DFT results

formula; symmetry; case; observed; method; remark; result
Ti2ZnN; P63/mmc; -; -; optB88-vdW; -; density of electronic states g(E) within roughly 0.2 eV on either side of the Fermi level 0.581 states/eV per atom
HgB2C8N8; P-3m1; at 1.5 GPa; -; B3PW91; -; calculated lowest direct bandgap 6.610 eV
ZnCl2; -; sheet, -0.75% biaxial strain in its plane; -; DFT (PBEsol); -; CBM depth below vacuum 3.02 eV
Pd3S; Cmcm; under uniaxial strain of -1.5% in the [100] direction; -; DFT (PBEsol); -; V/N 15.2 A^3/atom
VPtSe2Te2; P-3m1; at the lattice parameters of TaPtSe2Te2; -; HLE17; -; net spin moment 0.24 μ_B/atom
Au8AgSn2; C2/m; -; -; DFT (PBEsol); -; ΔE_f -0.06 eV/atom
CrV3C2N2; P-6m2; -; -; DFT (PBEsol); -; V/N 8.6 A^3/atom
AuSb3O6; P2/m; -; -; DFT (r2SCAN); doubtful: the gap is so narrow that the bands may be crossed or inverted; calculated energy band gap 0.13 eV
InN; P63/mmc; -; InN (P63mc): volume 15.39 Å³/atom (diffraction); DFT (r2SCAN); -; V/N 13.0 A^3/atom
MoTiSe4; Cmmm; -; -; DFT (LDA); -; density of electronic states g(E) within roughly 0.2 eV on either side of the Fermi level 0.759 states/eV per atom
Sn4Se5; I4/m; +1.5% shear, axes [100] and [001]; -; MACE-MPA-0 (machine-learned potential); -; "strain-induced change in total energy 0.214 meV/atom; shearing stress (τ) 0.164 GPa"
NaLiTa2O6; R3; R3-ordered, unlike-pair fraction 50%; -; hybrid DFT (HSE06); -; "ρ_calc 6.528 g/cm^3; mean nearest-neighbor separation 1.922 Å; unit-cell edge length a 5.353 Å; c-axis lattice parameter 30.00 Å"
HfTiV2N4; Pmm2; under uniaxial strain of -0.8% in the [001] direction; -; DFT (r2SCAN); -; "density of electronic states g(E) within roughly 0.2 eV on either side of the Fermi level 0.594 states/eV per atom; strain-induced change in total energy 0.839 meV/atom; uniaxial stress (tension positive) -3.432 GPa"
C12H10I2CdN2O4; P-1; -; -; OFR2; -; m_e* 3.57 mₑ
Ag2GeS3; Cc; +1.5% biaxial strain parallel to (001); unstrained Ag2GeS3 (Cmc21): smallest direct gap 2.13 eV (powder, UV-vis diffuse reflectance); hybrid DFT (HSE06); -; calculated lowest direct bandgap 1.401 eV
CN6O; Pnma; +1.5% biaxial strain parallel to (001); -; r²SCAN0; -; calculated lowest direct bandgap 5.857 eV